Simulation summary

| formula | space group | system | measured | theory | remark | result |
|---|---|---|---|---|---|---|
| tetragonal Al4FeNi3 | P4/mmm, #123 | - | - | r²SCAN | - | unit-cell edge length a 2.863 Å; c-axis lattice parameter 11.38 Å; ρ 6.048 g cm⁻³; mean nearest-neighbour distance 2.463 Å |
| monoclinic Al2InN6Sc2Y | Cm, #8 | - | - | HSE06 | - | highest Γ-point phonon frequency of the simulation cell 702.1 cm-1; excess enthalpy over a mechanical mixture of C2/m YScAlN3 and C2/m InScAlN3 -1.006 meV per atom |
| orthorhombic AlAuO2 | Pna21, #33 | - | - | SevenNet-0 (machine-learned potential) | - | lowest optical-branch frequency at the BZ center (negative for an imaginary mode) 29.50 cm-1 |
| trigonal C3TaTi5 | P31m, #157 | - | - | r²SCAN | - | heat of formation -0.7 eV/atom |
| trigonal Ni3Si3Ti2Zr | P3m1, #156 | (0001) biaxial strain, ε = +3% | - | GGA-PBEsol | - | lowest optical-branch frequency at the BZ center (negative for an imaginary mode) 113.1 cm-1 |
| hexagonal InMn | P6/mmm, #191 | - | - | SevenNet-0 (machine-learned potential) | - | lowest optical-branch frequency at the BZ center (negative for an imaginary mode) 43.56 cm-1 |
| Zr2CuAs4 | P-4m2 | - | - | r2SCAN+SOC | - | average volume per atom 19 Å³/atom |
| monoclinic Cl2HfI4Rb2 | C2/m, #12 | - | - | mBEEF | - | orientationally averaged effective hole mass (harmonic average) 1.535 m_e |
| CaLaRhPt | Amm2 | - | - | GGA-PBEsol | - | bulk elastic modulus 78 GPa |
| BaSrSn2N4 | I-4 | - | - | GGA-PBEsol | - | polycrystalline transverse sound velocity 2.217 km/s; θD from the mean sound velocity 285.8 K |
| trigonal S7Sn3TeTi | P3m1, #156 | - | - | rVV10 | without LO-TO splitting | ω_max(Γ) 334 cm-1 |
| rhombohedral KScSe2 | R-3m, #166 | - | - | r²SCAN | - | heat of formation -1.9 eV/atom |
| tetragonal Co2GeNi2Si | P4mm, #99 | - | - | GGA-PBEsol | - | bulk elastic modulus 204 GPa |
| GaVO4 | I41/amd | at 6 GPa | - | r²SCAN | - | calculated band gap Eg 3.0 eV |
| cubic strontium ferrate(IV) | - | ε_[001] = +4.5%, uniaxial | unstrained SrFeO3 (perovskite, Pm-3m): ordered moment = 2.7 μB (for Fe, 77 K, helical spin structure) | WC | - | D(E) averaged from about 0.2 eV below to about 0.2 eV above EF 0.230 states/eV per atom; spin polarisation of the electronic states near the Fermi level -28.49 %; largest local magnetic moment (spin contribution) 2.782 μ_B |
| trigonal CuTe2Y | P3m1, #156 | - | CuTe2Y (low-temperature trigonal, P-3m1): band gap = 0.6 eV (ceramic) | r²SCAN | - | calculated band gap Eg 0.8 eV |